With HSEsol, we obtain for low cristobalite (silica) (+3.6% biaxial strain in the (001) plane, other dimensions held) a calculated lowest direct bandgap of 7.195 eV. In the lab, unstrained SiO2 (P42/mnm) shows an optical gap of 8.75 eV (single crystal, 290 K, optical absorption threshold).

Calculations on Sr3Ru2O7 (I4/mmm) (-2.4% uniaxial strain along [001]) with PBEsol yield an atomic volume of 12.8 A^3/atom. When unstrained Sr3Ru2O7 (I4/mmm) is measured, the volume is 12.96 Å³/atom (diffraction).